We ran HSE06 hybrid DFT on Li2TiTeO6 in No. 146 and found that its calculated band gap is 4.1 eV. Experimentally, Li2TiTeO6 (Pnn2) has a band gap of 3.67 eV.
When PdGeS in No. 29 is calculated with derived from perturbation theory for the dielectric response (r2SCAN), the largest principal refractive index is 4.76 and the mean Born charge of Pd is -1.80 e.
We ran Boltzmann equation in PET-MAD (on a structure that the potential relaxed and DFT didn't) on BeAuScS3 in No. 156 (temperature: 300) and found that its mean lattice thermal conductivity at 300 K by the Boltzmann equation in a learned potential is 12.80 W/(m K), its lattice thermal conductivity in its best direction at 300 K by the Boltzmann equation in a learned potential is 13.80 W/(m K), its lattice thermal conductivity in its worst direction at 300 K by the Boltzmann equation in a learned potential is 10.8 W/(m K), its ratio of the best direction's lattice thermal conductivity to the worst's at 300 K by the Boltzmann equation in a learned potential is 1.27, its mean lattice thermal conductivity with one isotope of each element at 300 K by the Boltzmann equation in a learned potential is 12.90 W/(m K) and its mean width of the phonons, as a share of their frequency, at 300 K by the Boltzmann equation in a learned potential is 1.7 %.
We ran r2SCAN meta-GGA on AuBr in Cmme and found that its density-of-states mass of the electrons is 0.64 mₑ, its electron mass in the lightest direction is 0.46 mₑ, its electron mass in the heaviest direction is 1.10 mₑ, its electrons' distance to the next band at their edge is 1.42 eV, its density-of-states mass of the holes is 0.60 mₑ and its hole mass in the lightest direction is 0.33 mₑ.
When trigonal Li2ZrF6 is calculated with HSE06 hybrid DFT, the calculated least direct gap is 9.14 eV.
We ran r2SCAN+D4 on LiAgC2 in No. 187 and found that its density is 3.59 g/cm³ and its energy above competing phases is 446 meV/atom.
We ran r2SCAN, of the electrons alone on RbCdSbTe3 in No. 36 and found that its birefringence is 1.069 and its refractive index is 3.253.
We ran r2SCAN meta-GGA on Cs2RbTlF6 in No. 225 and found that its electronic permittivity is 2.25, its lowest optical vibration at Γ is -65 cm⁻¹ and its highest vibration at Γ, with the longitudinal shift is 480 cm⁻¹.
When Ca3HgGe in P4/nmm is calculated with r2SCAN meta-GGA, the spin polarisation of the current, negative for the minority spin is -4 %, the lowest plasma frequency of any direction is 2.27 eV, the highest plasma frequency of any direction is 3.90 eV, the resistivity times mean free path is 22.9 10⁻¹⁶ Ω m², the resistivity times mean free path, along the best axis is 18.8 10⁻¹⁶ Ω m² and the resistivity times mean free path, along the worst axis is 39.9 10⁻¹⁶ Ω m².
We ran r2SCAN+rVV10 on BaAl4 in No. 139 and found that its net moment is 0.0 μB per atom.
We ran DFT (PBEsol) on ScNb5Ga2Si2 in No. 38 and found that its mean linear thermal expansion at 300 K in the full quasi-harmonic approximation by PBEsol is 7.4 10⁻⁶/K and its share of the other modes' expansion at 300 K that stiffening modes cancel, by PBEsol is 0.0 %.
When SrAgO2 in No. 151 is calculated with r2SCAN meta-GGA, the net moment is 0.0 μB per atom.